Calculated properties

DFT-LDA predicts that YNi2Si2 in I4/mmm (+2% biaxial strain in the (110) plane, other dimensions held) has a density of states within about 0.2 eV of the Fermi energy of 0.652 states/eV per atom, an E_strain of 12.49 meV/atom and a mean biaxial stress (tension positive) of 6.686 GPa. r2SCAN meta-GGA gives SrLa2S2F4 in I4/mmm, No. 139 (+1% biaxial strain in the (001) plane, other dimensions held) a lowest ω_opt(Γ) (< 0 if imaginary) of 71.10 cm-1. r2SCAN+rVV10 predicts that AlB3N4 in Cm (-0.8% uniaxial strain along [100]) has a unit cell dimension a of 5.752 Å, a unit-cell parameter b of 2.595 Å, a lattice parameter c of 9.129 Å, a density of 2.856 g/cm^3, a mean distance to the closest neighbouring atom of 1.512 Å and a shortest B–X distance (X in the first shell) of 1.465 Å. mBEEF predicts that CdAlInS4 in I-4, No. 82 has a conduction-band effective mass of 0.34 mₑ. DFT-LDA predicts that KBaSeI in P4/mmm, No. 123 has an average volume per atom of 36.4 Å^3/atom. r2SCAN meta-GGA gives LaZrNO2 in I212121, No. 24 a frequency of the highest optical mode at Γ in the computed cell of 814.8 cm-1. DFT (PBEsol) gives Hg4S2SeTe in I-4 a ΔH_f of -0.18 eV/atom. vdW-DF-cx predicts that B20 PdAl has a density of states within about 0.2 eV of the Fermi energy of 0.269 states/eV per atom. rev-vdW-DF2 gives HfZrPtSe6 in P3m1, No. 156 (-1% biaxial strain in the (0001) plane) an average volume per atom of 24.0 Å^3/atom. HSE06 hybrid DFT gives barium cyanamide (BaCN2) in R-3m, No. 166 (+1% biaxial strain in the (0001) plane) a unit cell dimension a of 4.340 Å, a lattice parameter c of 15.20 Å, a density of 3.563 g/cm^3, a mean distance to the closest neighbouring atom of 1.629 Å, a shortest C–X distance (X in the first shell) of 1.230 Å and a longest C–neighbour distance in the first coordination sphere of 1.230 Å. Measurements on unstrained BaCN2 (orthorhombic, Pn21a or Pnma) find a density of 3.11 g/cm³ (single crystal, X-ray density, X-ray diffraction). HSE06 hybrid DFT gives VPdGa in P-62m, No. 189 a theoretical E_g of 0.00 eV. DFT (PBEsol) predicts that Ir5RhCo4 in Amm2 has a density of 17.25 g/cm^3, a mean distance to the closest neighbouring atom of 2.561 Å, a unit cell dimension a of 3.732 Å, a unit-cell parameter b of 3.733 Å, a lattice parameter c of 17.96 Å and a mean separation ⟨d⟩ between rhodium and its 12 closest neighbors of 2.633 Å. MS1 gives BeCd3Te3S in Cm, No. 8 a conduction-band effective mass of 0.13 mₑ. r2SCAN meta-GGA gives Sr3CaF8 in Pm-3m, No. 221 a frequency of the highest optical mode at Γ in the computed cell of 370.1 cm-1 and a mixing energy relative to CaF2 and SrF2 in the Fm-3m structure of 11.41 meV/atom. SevenNet-l3i5 (machine-learned potential) gives ZrTiAs2 in P63mc, No. 186 a lowest ω_opt(Γ) (< 0 if imaginary) of 78.79 cm-1. SCAN gives ZnSnSb2 in P-4m2 a theoretical E_g of 0.00 eV. As measured, ZnSnSb2 (chalcopyrite, I-42d) has a band gap of 0.4 eV. DFT (PBEsol) predicts that ZrTiNbGa in Cmm2, No. 35 has a density of states within about 0.4 eV of the Fermi energy of 1.057 states/eV per atom and a frequency of the highest optical mode at Γ in the computed cell of 242.9 cm-1. optB86b-vdW gives zinc telluride (ZnTe) in P6422, No. 181 an average volume per atom of 26.0 Å^3/atom. In experiments on ZnTe (F-43m), the volume is 28.08 Å³/atom (diffraction). r2SCAN meta-GGA gives CoPtNi2N in P4/mmm, No. 123 (remark: not the ground state; doubtful: the cell isn't fully relaxed) a density of states within about 0.4 eV of the Fermi energy of 1.021 states/eV per atom, a spin polarization near E_F of -3.22 % and a largest on-site spin moment of 1.912 μB. rVV10 predicts that VMo2S3Se3 in P3m1, No. 156 (remark: doubtful) has a net magnetic moment μ of 0.07 μB per atom. DFT-LDA predicts that HfTaNb in I4mm, No. 107 has a density of states within about 0.2 eV of the Fermi energy of 1.419 states/eV per atom, an avg. Fermi velocity v_F of 3.632 10⁵ m/s, a direction-averaged ω_p of 6.059 eV, a Drude ħω_p (ab-plane component) of 6.555 eV, a c-axis unscreened plasma energy of 4.921 eV and a ρ_0λ averaged over transport directions of 6.090 10⁻¹⁶ Ω m². r2SCAN meta-GGA gives chalcopyrite copper gallium diselenide in I-42d, No. 122 an average volume per atom of 21.8 Å^3/atom. In the lab, it shows a volume of 21.76 Å³/atom (293 K, diffraction). OFR2 predicts that TaPdS2 in P-6m2, No. 187 has a ΔH_f of -0.84 eV/atom. PET-MAD-S 1.6 (machine-learned potential) predicts that CsRbGeBr2Cl2 in I4mm has a frequency of the highest optical mode at Γ in the computed cell of 201.6 cm-1. MS-B86bl gives Zr2CuAl in Pmmm, No. 47 an average volume per atom of 18.1 Å^3/atom. PET-OMat-S (machine-learned potential) gives LiNi4Sb in F-43m a polycrystalline longitudinal elastic wave velocity v_l of 5.026 km/s, a shear sound speed (polycrystalline) of 2.510 km/s and a θ_D from the mean sound velocity of 356.6 K. DFT-LDA gives CaIrN in P42/mmc a density of states within about 0.2 eV of the Fermi energy of 0.348 states/eV per atom. MS-PBEl predicts that Ni2GaAl in P4/mmm, No. 123 has a density of states within about 0.2 eV of the Fermi energy of 0.427 states/eV per atom, an avg. Fermi velocity v_F of 6.954 10⁵ m/s and an E − E(Fm-3m) of 2.41 meV/atom. DFT (PBEsol) gives C15 HfNi2 in Fd-3m, No. 227 an intrinsic resistivity at 300 K of 64.4 uOhm cm. HSE06 hybrid DFT predicts that zinc tin arsenide (ZnSnAs2) in R3m, No. 160 has a density of states within about 0.2 eV of the Fermi energy of 0.014 states/eV per atom and an E − E(I-42d) of 43.22 meV/atom. r2SCAN meta-GGA gives MgLaMn2Al in I-4m2 (remark: doubtful: it relaxed to a cell whose proportions differ from the given one's by over 8%) an average volume per atom of 22.4 Å^3/atom. mBJ gives GaAlNSb in Cc, No. 9 (remark: doubtful) a harmonic average of the effective mass of holes over crystal directions of 1.639 mₑ.